{"compound": "tetragonal TiMn4N5", "space_group": "I4/mmm, No. 139", "method": "r²SCAN", "volume [Å³/atom]": 9.3}
{"compound": "orthorhombic Hf3Pb7O20", "space_group": "Cmmm, No. 65", "method": "r²SCAN+rVV10", "density [g/cm³]": 9.46, "cohesive energy [eV/atom]": 5.13}
{"compound": "orthorhombic YBaHO2", "space_group": "Imma, No. 74", "method": "r²SCAN", "net magnetic moment [μB/atom]": 0.00}
{"compound": "La7IrO12", "space_group": "R-3", "method": "HSE06", "calculated least direct gap [eV]": 4.21, "calculated band gap with spin-orbit coupling [eV]": 3.94, "density [g/cm³]": 6.81, "energy above competing phases [meV/atom]": -19}
{"compound": "trigonal Ga2NiCoGe", "space_group": "P3m1, No. 156", "system": "(11-20) surface plane, ISPIN = 1", "method": "PBEsol", "work function [eV]": 4.79}
{"compound": "hexagonal Zr5CN4", "space_group": "P6_3/mmc, No. 194", "method": "r²SCAN", "formation energy [eV/atom]": -1.74}
{"compound": "rhombohedral Re5W3Zr4", "space_group": "R-3m, No. 166", "system": "(02-21) surface plane", "method": "r²SCAN", "work function [eV]": 3.05}
{"compound": "hexagonal ZnSe", "method": "r²SCAN+rVV10", "net magnetic moment [μB/atom]": 0.00}
{"compound": "orthorhombic Nb2CaO4", "space_group": "Pnma, No. 62", "method": "r²SCAN", "volume [Å³/atom]": 11.4, "lab value": "Nb2CaO4 (Pbcm): volume 12.55 Å³/atom (diffraction)"}
{"compound": "trigonal Sn2HgEuP2", "space_group": "P-3m1, No. 164", "method": "r²SCAN+rVV10", "remark": "with spin-orbit coupling", "energy above competing phases [meV/atom]": 41}
{"compound": "orthorhombic WCs3AsSe3", "space_group": "Pnma, No. 62", "method": "r²SCAN", "volume [Å³/atom]": 39.7}
{"compound": "rhombohedral Ga2Co2GeSb", "space_group": "R3m, No. 160", "method": "PBEsol", "formation energy [eV/atom]": -0.17}
{"compound": "Mg3V2O8", "space_group": "Cmce", "system": "(110) surface", "method": "PET-MAD", "adsorption energy of whole H2O by a learned potential, which relaxed the structures [eV]": -1.34}
{"compound": "monoclinic Ge3MoTe3O2F16", "space_group": "C2, No. 5", "method": "r²SCAN+D4", "volume [Å³/atom]": 15.2}
{"compound": "monoclinic Sc2Co2Mg3O8", "space_group": "C2/m, No. 12", "method": "HSE06", "largest atomic moment [μB]": 2.60, "magnetisation [T]": 0.00, "lead of parallel spins over the best other order [meV per magnetic atom]": -82}
{"compound": "orthorhombic CoTeSe", "space_group": "Pbca, No. 61", "method": "r²SCAN", "density [g/cm³]": 7.48, "cohesive energy [eV/atom]": 3.39, "states at Fermi level [per eV per atom]": 0.25}
{"compound": "half-Heusler IrTiAs", "method": "r²SCAN", "formation energy [eV/atom]": -0.97}
{"compound": "hexagonal ordered GaSb0.75As0.25", "space_group": "P6_3mc, No. 186", "method": "r²SCAN+rVV10", "formation energy [eV/atom]": -0.23}
{"compound": "orthorhombic Ir3Ni2B3", "space_group": "Imm2, No. 44", "method": "r²SCAN", "formation energy [eV/atom]": -0.16}
{"compound": "BaTiW29Al4Ge2B32", "space_group": "Cmmm", "method": "r²SCAN", "calculated band gap [eV]": 0.00}
{"compound": "monoclinic Ag15CuPt8", "space_group": "Cm, No. 8", "system": "(0 0 1) surface plane, slab: large", "method": "r²SCAN", "adsorption energy of O by r2SCAN [eV]": 1.27, "adsorption energy of OH by r2SCAN [eV]": 0.52, "adsorption energy of O less that of OH by r2SCAN [eV]": 0.75}
{"compound": "tetragonal AlBe2CuTe4", "space_group": "I-42m, No. 121", "system": "(1 1 0) surface plane", "method": "r²SCAN+rVV10", "surface energy [J/m2]": 0.55}
{"compound": "orthorhombic Ir2GaO6", "space_group": "Cmmm, No. 65", "method": "r²SCAN", "density [g/cm³]": 9.70, "energy above competing phases [meV/atom]": 16, "cohesive energy [eV/atom]": 4.99, "states at Fermi level [per eV per atom]": 0.25}
{"compound": "TaPd12", "space_group": "Im-3", "system": "(110) surface", "method": "RPBE", "remark": "on the first side of (110), C next to Pd, O to Pd and Ta", "barrier to splitting gaseous CO2 in RPBE [eV]": 0.92, "transition-state energy for splitting CO2 in RPBE [eV]": 0.90, "energy of CO2's fragments side by side in RPBE [eV]": -0.09}
{"compound": "Ba2CuP2", "space_group": "C2/m", "system": "(201) surface", "method": "r²SCAN+rVV10", "surface energy [J/m2]": 0.71}
{"compound": "orthorhombic ReTh3C4", "space_group": "Pmmm, No. 47", "method": "r²SCAN+rVV10", "volume [Å³/atom]": 16.9}
{"compound": "rhombohedral VAl3O6", "space_group": "R32, No. 155", "system": "(11-23) surface plane", "method": "r²SCAN+U", "remark": "may be polar", "surface energy [J/m2]": 1.94}
{"compound": "cubic Al2CuRh", "space_group": "Fm-3m, No. 225", "system": "(3 3 1) surface plane", "method": "r²SCAN+rVV10", "work function [eV]": 4.66}
{"compound": "orthorhombic InNaK2Sb2", "space_group": "Ibam, No. 72", "system": "hydrogen interstitial (H(i))", "method": "the study of a defect (r²SCAN, against HSE06's band edges)", "defect's formation energy in mid-gap, under the growth that favours it [eV]": 1.39}
{"compound": "orthorhombic Ga3AsP2", "space_group": "Cmc2_1, No. 36", "method": "HSE06+D3", "volume [Å³/atom]": 20.4}
{"compound": "tetragonal ordered Na0.75Li0.25Mg0.5Zn0.5F3", "space_group": "I4_1/acd, No. 142", "system": "(1 0 1) surface plane", "method": "r²SCAN", "remark": "perhaps lowered by a distortion", "surface energy [J/m2]": 0.57}
{"compound": "monoclinic RuNiP6", "space_group": "C2/m, No. 12", "system": "(1 0 0) surface plane, ISPIN = 1", "method": "r²SCAN", "work function [eV]": 5.15}